When cubic AuCdSb in F-43m, #216 is calculated with MS2, the density of states within about 0.2 eV of the Fermi energy is 0.266 states/eV per atom and the average band velocity magnitude at EF is 9.170 10⁵ m/s.
We ran revTPSS on cubic PbZrO3 in Pm-3m, #221 (at 5 GPa) and found that its G_Hill is 87.87 GPa, its Hill-averaged Young's modulus is 228.2 GPa, its C11 is 369.9 GPa, its C12 is 97.80 GPa and its C44 is 65.11 GPa. Experiment gives PbZrO3 (cubic perovskite, Pm-3m) at ambient pressure a C11 of 212.3 GPa (single crystal, paraelectric phase, about 151 K above the antiferroelectric transition, Brillouin light scattering) and a C44 of 62.6 GPa (single crystal, paraelectric phase, close to the antiferroelectric transition temperature, Brillouin light scattering).
When YInGeSiO7 in P1 (+1% biaxial strain in the (001) plane) is calculated with PBE (remark: doubtful), the orientationally averaged effective hole mass (harmonic average) is 2.203 m0.
When trigonal Nb7CrN8 in P-3m1, #164 is calculated with PBE, the density of states within about 0.4 eV of the Fermi energy is 0.392 states/eV per atom.
We ran MACE-MPA-0 (machine-learned potential) on monoclinic Al3NPAs in Cm, #8 and found that its volume per atom is 17 Å^3/atom.
We ran PBE0@PBE on zincite (ZnO) (+1% uniaxial strain along [11-20]) and found that its calculated band gap is 3.3 eV. Measurements on unstrained ZnO (P63mc) find a band gap of 3.2 eV (bulk).
When tetragonal Ba3TaTi2O9 in P4/mmm, #123 (+1% uniaxial strain along [110]) is calculated with MACE-MPA-0 (machine-learned potential), the volume per atom is 14 Å^3/atom.
We ran rigid-ion Morse (force field) on orthorhombic TiSiO4 in Fmmm, #69 (remark: without LO-TO splitting) and found that its highest-frequency Γ mode without LO–TO splitting is 1025 cm-1.
We ran r2SCAN+D3(BJ) on monoclinic TiPt3SSe7 in Pm, #6 (at 1 GPa) and found that its d_max from Se to its first coordination shell is 2.719 Å and its relative change in volume ΔV/V0 is -3.155 %.
When cubic Ni2MnHg in Fm-3m, #225 is calculated with PET-OMat-S (machine-learned potential) (remark: without LO-TO splitting), the highest-frequency Γ mode without LO–TO splitting is 207 cm-1.
When rhombohedral PtCoPd6 in R-3m, #166 is calculated with PBEsol, the magnetic moment is 0.4 μB/atom.
We ran PBE on rhombohedral ordered HgSe0.5Te0.5 in R3m, #160 (remark: without LO-TO splitting) and found that its highest-frequency Γ mode without LO–TO splitting is 149 cm-1.
When rhombohedral MgSnN2 in R3m, #160 (on the lattice of MgGeN2) is calculated with PET-OMAD-S (machine-learned potential), the softest optical mode frequency at q = 0 (negative if unstable) is 86.83 cm-1.
We ran PBE on cubic MgEu in Pm-3m, #221 (-2% uniaxial strain along [001]) and found that its magnetic moment is 3.6 μB/atom.
We ran GFN1-xTB (tight binding) on monoclinic ordered MoSe1.75Te0.25 in Pm, #6 (+4.5% biaxial strain in the (001) plane, other dimensions held) (remark: doubtful: it relaxed to a cell whose proportions differ from the given one's by over 8%) and found that its calculated lowest direct band-gap energy E_dir is 0.823 eV.
When tetragonal LaAlGe in I41md, #109 (-0.75% uniaxial strain along [110]) is calculated with PET-OMat-S (machine-learned potential), the strain energy is 0.503 meV per atom and the axial stress under uniaxial loading (tensile positive) is -0.936 GPa.
We ran AM05 on trigonal InF3 in P-3m1, #164 (at 12 GPa) and found that its calculated band gap is 3.7 eV. Experimentally, InF3 (R-3c) at ambient pressure has a band gap of 8.2 eV.
When tetragonal ordered Ga0.5Al0.5Bi in P-4m2, #115 is calculated with r2SCAN+rVV10 (remark: doubtful), the G_Hill is 20.87 GPa, the Hill-averaged Young's modulus is 54.32 GPa, the C11 is 78.02 GPa, the C12 is 22.59 GPa, the C13 is 35.93 GPa and the C33 is 65.49 GPa.
When CuAu-ordered Ga0.5Al0.5As in P-4m2, #115 is calculated with PBE, the calculated band gap is 0.9 eV.
When Ba2ZrTiO6 in P4/mmm is calculated with PBE, the a is 5.821 Å, the unit cell dimension c is 4.150 Å, the density is 6.021 g/cm³, the mean nearest-neighbour distance is 2.204 Å, the shortest Zr–neighbor distance in the first coordination shell is 2.075 Å and the d_max from Zr to its first coordination shell is 2.117 Å.
When orthorhombic Si2CO6 in C222, #21 is calculated with PW91, the electron effective mass is 0.55 m0.
When a sheet of VMoO5 (+2% uniaxial strain in its plane, at right angles to a shortest lattice vector) is calculated with PBEsol (remark: doubtful), the magnetic moment is 0.1 μB/atom.
We ran PBE+D3(BJ) on hexagonal CaScNH2 in P-6m2, #187 and found that its volume per atom is 18 Å^3/atom.
We ran r2SCAN on hexagonal Ni2In in P63/mmc, #194 and found that its volume per atom is 14 Å^3/atom. As measured, it has a volume of 13.56 Å³/atom (diffraction).
We ran PBEsol on rhombohedral ZrWN2 in R-3m, #166 and found that its volume per atom is 11 Å^3/atom.
We ran MACE-MPA-0 (machine-learned potential) on wurtzite BeSe and found that its energy relative to zinc blende is 3.31 meV per atom.
When modified spinel Mg2SiO4 (+0.5% uniaxial strain along [001]) is calculated with rigid-ion Morse (force field), the volume per atom is 10 Å^3/atom. Experiment gives unstrained Mg2SiO4 (Imma) a volume of 9.63 Å³/atom (diffraction).
We ran GW (G₀W₀@PBE) on monoclinic YGa2InN4 in P2/m, #10 and found that its calculated band gap is 0.6 eV.
When a freestanding sheet of AuInS2 is calculated with PBE (remark: without LO-TO splitting), the highest-frequency Γ mode without LO–TO splitting is 273 cm-1.
When MnO2 in P42nm is calculated with PBEsol+U, the largest single-site spin moment (m_max) is 2.982 Bohr magnetons. Experimentally, MnO2 (rutile, P42/mnm) has an ordered moment of 2.34 μB (for Mn, neutron scattering).
When orthorhombic TbRe2Fe10 in Immm, #71 is calculated with PBE, the a is 4.687 Å, the unit-cell parameter b is 8.454 Å and the unit cell dimension c is 8.622 Å.
When Ga2TeSe in P-6m2 (at 2 GPa) is calculated with r2SCAN, the calculated band gap is 0.5 eV. As measured, GaTe0.5Se0.5 (alloy, monoclinic, C2/m) has a band gap of 1.8 eV (nanostructure, photoluminescence).